First-principles data

Q: What does rev-vdW-DF2 give for α-Ti₃SiC₂?
A: The volume is 12 Å³ per atom.
Measurements on it find a volume of 11.89 Å³/atom (diffraction).

Task: estimate the revPBE+D3 result for 2H-WSe₂ [P6₃/mmc, #194].
Answer: volume 19 Å³ per atom
When it is measured, the volume is 20.15 Å³/atom (diffraction).

Q: What does r2SCAN meta-GGA give for monoclinic SmPO₄?
A: The volume is 12 Å³ per atom.
Experiment gives it a volume of 11.85 Å³/atom (diffraction).

Task: estimate the DFT (PBEsol) result for perovskite KCuF3 [I4/mcm].
Answer: volume 13 Å³ per atom
In experiments on it, the volume is 13.49 Å³/atom (diffraction).

Q: What does r2SCAN0 give for fluorite TbO₂ (4f states included as valence states)?
A: The volume is 12 Å³ per atom.
Experiment gives it a volume of 11.85 Å³/atom (diffraction).

Task: estimate the RPBE result for HoMnO3 [P63cm].
Answer: volume 13 Å³ per atom
In the lab, HoMnO3 (P63cm) shows a volume of 12.43 Å³/atom (diffraction).

Task: estimate the DFT (PBE) result for half-Heusler NiMnSb.
Answer: volume 17 Å³ per atom
Experimentally, it has a volume of 17.29 Å³/atom (diffraction).

Task: estimate the AM05 result for monoclinic Bi₃O₄Cl [C2/c, #15].
Answer: volume 19 Å³ per atom
Experimentally, Bi3O4Cl (C2/c) has a volume of 18.66 Å³/atom (293 K, diffraction).

Q: What does DFT (PBE) give for ErVO4 [I41/amd]?
A: The volume is 13 Å³ per atom.
In experiments on ErVO4 (I41/amd), the volume is 13.17 Å³/atom (diffraction).

Q: What does vdW-DF3-opt2 give for orthorhombic LaTe₃ [Cmcm, #63]?
A: The volume is 32 Å³ per atom.

Q: What does r2SCAN+D4 give for perovskite ZnKF₃ [Pm3̄m, #221]?
A: The volume is 13 Å³ per atom.
When it is measured, the volume is 13.29 Å³/atom (diffraction).

Q: What does r2SCAN meta-GGA give for orthorhombic Na₂SiO₃ [Cmc2₁, #36]?
A: The volume is 13 Å³ per atom.
In experiments on Na2SiO3 (Cmc21), the volume is 12.58 Å³/atom (diffraction).

Q: What does HSE06+D3 give for monoclinic AuRbI₃ [C2/m, #12]?
A: The volume is 38 Å³ per atom.
As measured, it has a volume of 40.85 Å³/atom (295 K, diffraction).

Q: What does optB86b-vdW give for orthorhombic HfSrO₃ [Pnma, #62]?
A: The volume is 14 Å³ per atom.

Task: estimate the r2SCAN meta-GGA result for ErAu2 [I4/mmm].
Answer: volume 20 Å³ per atom
Measurements on it find a volume of 19.94 Å³/atom (diffraction).

Task: estimate the PET-MAD (a learned potential that was trained on r2SCAN), at its own relaxed structure and not DFT's result for rutile ZnF₂ [P4₂/mnm, #136].
Answer: volume 12 Å³ per atom
Experimentally, ZnF2 (P42/mnm) has a volume of 11.56 Å³/atom (293 K, diffraction).

Q: What does RPBE give for γ-Ni₃₁Si₁₂?
A: The volume is 11 Å³ per atom.
Measurements on it find a volume of 11.01 Å³/atom (diffraction).

Q: What does r2SCAN meta-GGA give for tetragonal CuLaOSe [P4/nmm, #129]?
A: The volume is 18 Å³ per atom.
When it is measured, the volume is 18.19 Å³/atom (diffraction).

Q: What does DFT (PBEsol) give for monoclinic Rb₂Zn₃Se₄O₁₂ [P2₁/c, #14]?
A: The volume is 18 Å³ per atom.
When it is measured, the volume is 17.32 Å³/atom (293 K, diffraction).

Task: estimate the vdW-DF3-opt2 result for cerussite (PbCO₃) [Pnma, #62].
Answer: volume 13 Å³ per atom
Experiment gives it a volume of 13.54 Å³/atom (diffraction).

Q: What does DFT (PBEsol) give for orthorhombic ZnBaOS [Cmcm, #63]?
A: The volume is 19 Å³ per atom.
As measured, it has a volume of 19.47 Å³/atom (240 K, diffraction).

Q: What does r2SCAN+D4 give for sulvanite (VCu₃S₄)?
A: The volume is 19 Å³ per atom.
Measurements on it find a volume of 19.59 Å³/atom (diffraction).

Q: What does DFT-LDA give for orthorhombic BaBr2 [Pnma]?
A: The volume is 31 Å³ per atom.
When it is measured, the volume is 33.90 Å³/atom (diffraction).

Task: estimate the HSEsol result for Mo2N [I41/amd].
Answer: volume 12 Å³ per atom
As measured, it has a volume of 11.76 Å³/atom (diffraction).

Q: What does rVV10 give for CaV2O6 [C2/m]?
A: The volume is 14 Å³ per atom.

Q: What does MS2 give for trigonal Bi₄GeTe₇ [P3̄m1, #164]?
A: The volume is 33 Å³ per atom.

Q: What does DFT (PBEsol) give for rhombohedral Tl₂S [R3, #146]?
A: The volume is 28 Å³ per atom.
Measurements on it find a volume of 28.71 Å³/atom (diffraction).

Task: estimate the HSE06 hybrid DFT result for EuIG (Fe₅Eu₃O₁₂).
Answer: volume 12 Å³ per atom
Experimentally, it has a volume of 12.20 Å³/atom (diffraction).

Q: What does vdW-DF2 give for A15 AlNb₃ [Pm3̄n, #223]?
A: The volume is 18 Å³ per atom.

Q: What does DFT (PBEsol) give for delafossite CoPdO2 [R-3m]?
A: The volume is 10 Å³ per atom.

Q: What does B3LYP give for cubic K₂HgC₄N₄ [Fd3̄m, #227]?
A: The volume is 25 Å³ per atom.
When K2HgC4N4 (Fd-3m) is measured, the volume is 23.61 Å³/atom (diffraction).

Task: estimate the SCAN result for LaSbS2Br2 [P21/c].
Answer: volume 29 Å³ per atom
Experiment gives LaSbS2Br2 (P21/c) a volume of 28.48 Å³/atom (diffraction).